DFT results

Task: estimate the SevenNet-l3i5 (machine-learned potential) result for TlSc3 (Pm-3m).
Answer: isotropic shear modulus μ (Hill approximation) 19.54 GPa, Hill-averaged Young's modulus 53.65 GPa, stiffness matrix element C11 84.24 GPa, stiffness matrix element C12 63.50 GPa, stiffness matrix element C44 29.82 GPa and Poisson's ratio (Hill) 0.373

Task: estimate the PBEsol result for InCdGaO4 (R3m).
Answer: average volume per atom 12.7 Å³/atom

Q: What does r²SCAN give for VTi3HfN5 (Cm)?
A: The minimum distance from Hf to its nearest neighbors is 2.133 angstrom and the maximum first-shell Hf–neighbour separation r_max is 2.209 angstrom.

In the lab, Mg0.25Zn0.75S (alloy, P63mc) shows a band gap of 3.95 eV (film, 300 K, optical transmission).
Task: estimate the PBE result for ordered Mg0.25Zn0.75S (R-3m).
Answer: calculated min. direct gap 0.500 eV

Q: What does r²SCAN give for BaSi6N8 (Imm2) (biaxial ε_∥ = -1%, (100) plane)?
A: The average volume per atom is 11.8 Å³/atom.

Task: estimate the PBEsol result for NbTa2TiC4 (C2/m) (uniaxial [100] strain of -1%).
Answer: density of states N(E) averaged over approximately E_F ± 0.2 eV 0.322 states/eV per atom, energy relative to the unstrained structure 1.731 meV/atom and σ (uniaxial, tension positive) -4.877 GPa

Experimentally, ZnO (wurtzite, P63mc) has a bulk modulus of 143.58 GPa (single crystal, 293 K, adiabatic, Hill average, ultrasonic pulse).
Q: What does PBE+D3(BJ) give for ZnO (F-43m)?
A: The bulk modulus B_0 is 138 GPa.

Task: estimate the r²SCAN result for ZrZnCu2Se4 (I-42m) (remark: doubtful).
Answer: directionally averaged hole effective mass (harmonic mean) 1.896 m_0

Task: estimate the GLLB-SC result for GaBP2 (P3m1) (biaxial ε_∥ = -0.8%, (0001) plane).
Answer: electron band mass 0.31 m_0

Q: What does PBEsol give for Ge7Sn (P3m1) (+1% biaxial strain in the (0001) plane)?
A: The average volume per atom is 24.7 Å³/atom.

Task: estimate the MACE-MPA-0 (machine-learned potential) result for VNbO4 (Cmmm) (uniaxial [001] strain of +0.75%).
Answer: energy relative to the unstrained structure 0.516 meV/atom and σ (uniaxial, tension positive) 1.874 GPa

Task: estimate the PW91 result for Ga3ScO6 (R3) (on the lattice of Ga3AlO6).
Answer: directionally averaged hole effective mass (harmonic mean) 2.116 m_0

When unstrained InMnNi2 (Fm-3m) is measured, the ordered moment is 3.7 μB (for Mn, 15 K, XMCD).
Q: What does PBEsol give for InMnNi2 (Fm-3m) (under biaxial strain of -2.4% in the (001) plane, other dimensions fixed)?
A: The density of states N(E) averaged over approximately E_F ± 0.2 eV is 0.674 states/eV per atom, the Fermi velocity averaged over the Fermi surface is 4.533 10⁵ m/s, the electron spin polarization in an energy window around E_F is -33.65 % and the largest on-site spin moment is 3.446 μB.

As measured, unstrained SnO (P4/nmm) has a volume of 17.46 Å³/atom (diffraction).
Task: estimate the r2SCAN+rVV10 result for tetragonal SnO (biaxial ε_∥ = -2.25%, (001) plane).
Answer: average volume per atom 16.4 Å³/atom

Task: estimate the GW (G0W0 from PBEsol) result for ordered Hf0.75Ti0.25O2 (P2/m) (3 GPa).
Answer: calculated min. direct gap 4.120 eV

When unstrained FeTe (P4/nmm) is measured, the ordered moment is 2 μB (for Fe, approximate value, slight excess Fe, neutron diffraction).
Q: What does LDA give for hexagonal FeTe (uniaxial [0001] strain of -0.5%)?
A: The density of states N(E) averaged over approximately E_F ± 0.2 eV is 0.988 states/eV per atom, the Fermi velocity averaged over the Fermi surface is 2.798 10⁵ m/s, the electron spin polarization in an energy window around E_F is -37.51 % and the largest on-site spin moment is 2.029 μB.

Q: What does PBEsol give for CaCdF4 (Cmmm)?
A: The formation energy per atom is -3.00 eV/atom.

Q: What does Stillinger-Weber (force field) give for ordered Hg0.5Zn0.5S (R3m)?
A: The bulk modulus B_0 is 87 GPa.

Q: What does r2SCAN+D4 give for Bi2OSI2 (P-4m2)?
A: The average volume per atom is 27.6 Å³/atom.

Task: estimate the revTPSS result for Ni6Y3Si2 (Im-3m) (remark: doubtful: the average over energy may be far from the value at the Fermi level itself, and can even change the other way).
Answer: density of states N(E) averaged over approximately E_F ± 0.4 eV 0.756 states/eV per atom

Experimentally, ZnAu (Pm-3m) has a bulk modulus of 131.5 GPa (single crystal, from measured elastic constants).
Q: What does r²SCAN give for B2 ZnAu?
A: The bulk modulus B_0 is 136 GPa.

Task: estimate the PBE+D3(BJ) result for Mo2S3Te (P3m1).
Answer: average volume per atom 18.8 Å³/atom

Q: What does PBE give for ceria (CeO2) (Fm-3m) (uniaxial [111] strain of +1.5%)?
A: The energy relative to the unstrained structure is 1.117 meV/atom and the σ (uniaxial, tension positive) is 1.934 GPa.

Q: What does PBE give for Zn2Co2Pr (Cmcm)?
A: The average volume per atom is 17.2 Å³/atom.

Q: What does r²SCAN give for α-WC?
A: The density of states N(E) averaged over approximately E_F ± 0.2 eV is 0.130 states/eV per atom.

Task: estimate the HSEsol result for ordered Sc0.5In0.5N (P4/mmm).
Answer: calculated min. direct gap 2.030 eV

Task: estimate the PBE result for Ti2HfCN2 (P3m1).
Answer: density of states N(E) averaged over approximately E_F ± 0.2 eV 0.363 states/eV per atom

Task: estimate the PBEsol result for GaAlMgO4 (Imma).
Answer: density 4.396 g/cc, mean nearest-neighbour (NN) spacing 1.941 angstrom, a-axis length 5.780 angstrom, lattice constant b 5.858 angstrom, unit cell dimension c 8.256 angstrom and mean bond length between the Al site and its 6 nearest neighbours 1.933 angstrom

Task: estimate the PBEsol result for SnHfCa2O6 (Fm-3m).
Answer: electron band mass 0.36 m_0

Task: estimate the PBE result for CsCl-type ZrCu (uniaxial [110] strain of -0.8%) (remark: doubtful).
Answer: magnetic moment per atom 0.17 μB/atom

Q: What does PBEsol give for ordered Mg0.25Cd0.25Zn0.5O (P3m1) (biaxial ε_∥ = -0.75%, (0001) plane)?
A: The average volume per atom is 12.8 Å³/atom.

Task: estimate the HSE06 result for InSbSe2Te (R3m).
Answer: calculated min. direct gap 1.220 eV